Calculated properties

| compound | space group | case | measured | functional | calculated band gap Eg [eV] |
|---|---|---|---|---|---|
| Zn3MgGe4O12 | C2 | - | - | HSE06@PBE | 4.20 |
| AlBNP | P3m1 | - | - | DFT-PBE | 1.30 |
| BPS4 | I-4 | (100) surface, 10.6 Å film | bulk BPS4 (alloy, Ibam): band gap 3.3 eV (UV-vis-NIR spectroscopy) | PBE0@PBE | 3.87 |
| rock-salt PbTe | Fm-3m | - | band gap 0.3 eV (rock-salt) | DFT-HSE06 | 1.15 |
| Ta2PdS2Se4 | - | nanosheet | - | DFT-HSE06 | 0.00 |
| ordered AlAs0.25P0.75 | P-43m | - | - | DFT-HSE06 | 1.96 |
| MoNbSe4 | Pmmn | - | - | vdW-DF2 | 0.00 |
| (100)-oriented ordered In0.75Ga0.25Te surface | I-42m | slab thickness = 8.3 Å | - | DFT-PBE | 0.54 |